Computed values

intermetallic NiPt (space group #187) | DFT-PBE | electronic DOS in a window of about ±0.2 eV centered on the Fermi energy: 1.816 states/eV per atom | spin polarization near the Fermi level: -76.64 % | largest atomic spin magnetic moment: 0.858 Bohr magnetons [expt.: Ni0.5Pt0.5 (alloy, Fm-3m): ordered moment 0.28 μB (for Ni, magnetic diffuse neutron scattering)]
strontium hafnium tin oxide Sr$_{3}$Hf$_{2}$SnO$_{9}$ (space group #123) | HSE06@PBE | calculated band gap E$_{g}$: 4.31 eV
Ge$_{5}$SiN$_{8}$ (space group #82), (001) biaxial strain, ε$_{∥}$ = +3%, ε$_{⊥}$ = 0 | DFT-PBE | average in-plane stress (tensile positive): 11.63 GPa
titania (TiO$_{2}$) (space group #227) | DFT (r2SCAN) (remark: doubtful: it includes the strain energy of another functional's geometry) | E$_{form}$: -3.22 eV/atom [expt.: TiO2 (phase not stated): formation enthalpy -939.7 kJ/mol (298.15 K)]
Sc$_{2}$Sb$_{2}$SeTe$_{5}$ (space group #6) | PET-MAD-S 1.6 (machine-learned potential) | volume: 31.0 A^3/atom
intermetallic LaCr$_{2}$Cu$_{4}$ (space group #140) | DFT-PBE | cell parameter a: 7.795 Å | unit cell dimension c: 7.757 Å
scandium gallium aluminum nitride Sc$_{3}$Ga$_{2}$AlN$_{6}$ (space group #8), (100) in-plane biaxial strain of -0.8% | DFT-PBE | hole effective mass m$_{h}$* harmonically averaged over directions: 0.856 m₀ | E$_{strain}$: 1.581 meV atom⁻¹ | average in-plane stress (tensile positive): -2.461 GPa
H$_{4}$PF (space group #186) | HSE06@PBE | calculated band gap E$_{g}$: 7.19 eV
gallium aluminum nitride GaAl$_{3}$N$_{4}$ (space group #6), (001) in-plane biaxial strain of +2.25% | DFT-PBEsol | E$_{strain}$: 13.00 meV atom⁻¹ | average in-plane stress (tensile positive): 8.570 GPa
intermetallic Cu$_{2}$CoNi (space group #10) | DFT-PBE | E$_{form}$: 0.14 eV/atom
TaVSn$_{2}$S$_{6}$TeSe (space group #156), (0001) in-plane biaxial strain of +0.8% | DFT (r2SCAN) | magnetization M: 0.10 μB per atom
CsCu3S2 (space group P-3m1), -1.5% uniaxial strain along [1-100] | hybrid DFT (HSE06) | calculated band gap E$_{g}$: 2.54 eV
wurtzite boron phosphide (space group #186) | PW91 (remark: doubtful: it includes the strain energy of another functional's geometry) | relative energy vs. the sphalerite-type polymorph: 11.62 meV atom⁻¹
Si$_{15}$C (space group #38) | SevenNet-0 (machine-learned potential) | Voigt–Reuss–Hill shear modulus: 42.04 GPa | Hill-averaged Young's modulus: 108.7 GPa
Fe3AlGe (space group Pm-3m) | DFT-PBEsol | spin polarization near the Fermi level: -66.44 % | largest atomic spin magnetic moment: 1.996 Bohr magnetons
wurtzite indium(III) arsenide, pressure: 1 GPa | DFT-PBE | relative volume variation: -1.958 %
GaAlBAs$_{3}$ (space group #186) | vdW-DF-C09 | electronic DOS in a window of about ±0.4 eV centered on the Fermi energy: 0.358 states/eV per atom
magnesium zinc oxide Mg$_{3}$ZnO$_{4}$ (space group #44), [100] axis strained uniaxially by +1% | DFT-PBE | hole effective mass m$_{h}$* harmonically averaged over directions: 1.977 m₀ | E$_{strain}$: 0.320 meV atom⁻¹ | uniaxial stress (+ tensile, − compressive): 0.952 GPa
SrGdO2Br (space group Cmcm) | PBE+U | largest atomic spin magnetic moment: 6.840 Bohr magnetons
ZrTiSi$_{2}$O$_{8}$ (space group #150), ordered, space group P321, 0% unlike pairs | MACE-MPA-0 (machine-learned potential) | energy per atom referenced to the P3 atomic arrangement: 2.323 meV atom⁻¹
scandium manganese cobalt telluride Sc$_{12}$MnCoTe$_{4}$ (space group #189), (0001) in-plane biaxial strain of +0.75% | MACE-MPA-0 (machine-learned potential) | volume: 22.2 A^3/atom
tetragonal zirconium dioxide | DFT-PBE | volume: 11.5 A^3/atom [expt.: volume 11.13 Å³/atom (diffraction)]
A7 antimony | DFT-PBEsol | lowest zone-center optical phonon frequency (negative if imaginary): 92.49 cm⁻¹
GeSSe (space group Pc) | DFT-PBEsol | E$_{form}$: -0.28 eV/atom